Crystal & Symmetry & Theory & Volume [Å³/atom] & experimental value \\
\hline
Ru$_2$GaAl & Fm$\bar{3}$m & DFT-r2SCAN & 13.4 & - \\
MgO & P6$_3$mc & DFT-r2SCAN & 11.9 & MgO (Fm-3m): volume = 9.33 Å³/atom (diffraction) \\
La$_4$MgFe & Immm & DFT-r2SCAN & 31.4 & - \\
KCuAsO$_4$ & I$\bar{4}$ & DFT-r2SCAN & 15.9 & - \\